According to GFN1-xTB (tight binding), Ga$_5$Al$_2$P$_5$Sb$_2$ in R3m has a mean atomic volume of 24 Å3/atom.
According to r2SCAN, Cd5S2Se2Te in P1 (Cm order with 58% unlike pairs) has a mean atomic volume of 23 Å3/atom.
According to PET-OMat-S (machine-learned potential), Zr4HfCrN6 in C2/m has a mean atomic volume of 13 Å3/atom.
At the MACE-MPA-0 (machine-learned potential) level, LaNiNb$_2$O$_7$Cl in P4/mmm shows a mean atomic volume of 15 Å3/atom.
According to EAM (force field), Fe$_3$Ni$_2$ in R-3m has a mean atomic volume of 11 Å3/atom.
According to Stillinger-Weber (force field), ordered ZnS$_{0.625}$Se$_{0.25}$Te$_{0.125}$ in P3m1 ((0001) plane strained biaxially by -0.75%) has a mean atomic volume of 22 Å3/atom.
At the HISS level, Cu$_2$NiSn in P4/mmm shows a mean atomic volume of 14 Å3/atom. When Cu2NiSn (Fm-3m) is measured, the volume is 13.26 Å³/atom (diffraction).
At the MACE-MPA-0 (machine-learned potential) level, Ta3Sb2 in R-3m shows a mean atomic volume of 21 Å3/atom.
According to r2SCAN+D3(BJ)-ATM, C7H5P in Pc has a mean atomic volume of 12 Å3/atom.
At the mBEEF level, Hf$_3$Rh in Cmcm shows a mean atomic volume of 19 Å3/atom.
At the PBEsol level, HfIr$_5$In$_4$ in P4/mmm shows a mean atomic volume of 17 Å3/atom.
At the r2SCAN+rVV10 level, SnBrI in Pnma ((001) plane strained biaxially by +1%) shows a mean atomic volume of 35 Å3/atom.
According to PBEsol, Rh₂USi₂ in No. 129 has a mean atomic volume of 16 Å3/atom. When Rh2USi2 (I4/mmm) is measured, the volume is 16.08 Å³/atom (diffraction).
At the HSE06 level, ZrPb in Cmcm shows a mean atomic volume of 24 Å3/atom.
At the PBEsol level, Fe$_2$Co$_3$Cu$_3$ in P-4m2 (+2% strain applied along the [110] axis) shows a mean atomic volume of 11 Å3/atom.
According to HSE06+D3, GaBN$_2$ in P-6m2 (2 GPa) has a mean atomic volume of 12 Å3/atom.
According to PBEsol, ordered Ta$_2$V$_3$Ge$_{0.5}$Si$_{0.5}$ in P-3m1 ((0001) plane strained biaxially by -1%) has a mean atomic volume of 14 Å3/atom.
At the rVV10 level, ordered In$_{0.875}$Ga$_{0.125}$Se$_{0.625}$S$_{0.375}$ in P3m1 (3 GPa) shows a mean atomic volume of 27 Å3/atom.
At the r2SCAN level, SbTlF$_6$ in R-3 (remark: doubtful: two programs disagree under PBEsol) shows a mean atomic volume of 18 Å3/atom.
According to PET-OMat-S (machine-learned potential), Ba$_2$DyBiO$_6$ in Fm-3m (8 GPa) has a mean atomic volume of 16 Å3/atom. As measured, Ba2DyBiO6 (Fm-3m) at ambient pressure has a volume of 15.81 Å³/atom (diffraction).
At the PBEsol level, Sc$_2$CoAl$_4$Ge$_2$ in I4/mmm ((100) plane strained biaxially by -1.2%) shows a mean atomic volume of 16 Å3/atom.
At the PBEsol level, VAg$_8$ in I4/mmm (FM spin arrangement) shows a mean atomic volume of 17 Å3/atom.
At the PBEsol level, ordered Sc$_{0.8}$Ga$_{0.2}$N in I4/m shows a mean atomic volume of 11 Å3/atom.
At the PET-OMAD-S (machine-learned potential) level, ScP in P6$_3$/mmc (relaxed from the NiAs structure type) shows a mean atomic volume of 19 Å3/atom. As measured, ScP (Fm-3m) has a volume of 18.74 Å³/atom (diffraction).